Computed values

Task: estimate the HSE result for rhombohedral Ti$_{5}$Fe$_{2}$Ru$_{8}$Sn$_{2}$Si$_{3}$ (R$\bar{3}$m).
Answer: theoretical band gap 0.16 eV

Q: What does r²SCAN give for the (20$\bar{2}$3) hexagonal Mo$_{2}$Tc$_{2}$C$_{3}$ surface (P$\bar{6}$m2)?
A: The surface formation energy is 3.40 J/m^2.

Q: What does HSE give for Sc2Zr5O13 (R3)?
A: The magnetic moment per atom is 0.00 Bohr magnetons per atom.

Q: What does r2SCAN+rVV10 give for orthorhombic CdSiN$_{2}$ (Pna2$_{1}$)?
A: The ρ$_{calc}$ is 5.94 g cm⁻³, the energy relative to the most stable decomposition products is -3 meV/atom and the E$_{coh}$ per atom is 4.73 eV atom⁻¹.

Task: estimate the r²SCAN result for the (02-1) surface of Ca2Zr3O8 (P-1).
Answer: E$_{vac}$ − E$_{VBM}$ 5.89 eV

Task: estimate the r²SCAN result for tetragonal BaSrTiO$_{4}$ (P4/nmm).
Answer: atomic volume 14.5 Å3/atom

Q: What does r²SCAN give for orthorhombic Hf$_{2}$ReIr (Amm2)?
A: The atomic volume is 17.9 Å3/atom.

Q: What does r²SCAN give for the (10$\bar{1}$3) trigonal Sc$_{4}$Cu$_{7}$Be surface (P$\bar{3}$m1)?
A: The surface formation energy is 1.66 J/m^2.

Experiment gives MnS (Fm-3m) a volume of 17.82 Å³/atom (diffraction).
Task: estimate the r2SCAN, at 300 K with vibrations result for α-manganese(II) sulfide (Fm$\bar{3}$m).
Answer: equilibrium volume at room temperature (r2SCAN + phonons) 17.52 Å3/atom

Q: What does GGA-PBEsol give for In2Ti2O7 (Fd-3m)?
A: The K$_{0}$ is 195 GPa.

Task: estimate the HSE result for triclinic Ag$_{23}$Hg(AsO$_{4}$)$_{7}$(SO$_{4}$) (P1) (without spin polarization).
Answer: ρ$_{calc}$ 6.45 g cm⁻³

Q: What does r2SCAN+U give for monoclinic Mg$_{3}$Mo$_{3}$O$_{8}$ (P2$_{1}$)?
A: The maximum local magnetic moment is 1.69 μ_B, the magnetisation μ$_{0M}$ is 0.00 T and the ferromagnetic stabilization energy relative to the lowest competing magnetic order is -131 meV per magnetic atom.

Q: What does r2SCAN+rVV10 give for orthorhombic K$_{2}$MgZnAs$_{2}$ (Ibam)?
A: The ρ$_{calc}$ is 3.52 g cm⁻³, the energy relative to the most stable decomposition products is 17 meV/atom and the E$_{coh}$ per atom is 2.62 eV atom⁻¹.

Q: What does r²SCAN give for Vac$_\text{Mg}^{×}$ in cubic Mg$_{2}$Pd$_{6}$B (Fm$\bar{3}$m) (under magnesium-rich conditions)?
A: The energy of formation is 3.45 eV.

Q: What does r²SCAN give for Ca2TbAu2As2 (R-3m) (remark: 4f moments left out)?
A: The magnetic moment per atom is 0.00 Bohr magnetons per atom.

Q: What does HSE give for orthorhombic PZO (Amm2)?
A: The theoretical smallest direct band-gap energy E$_{g}$,dir is 3.98 eV.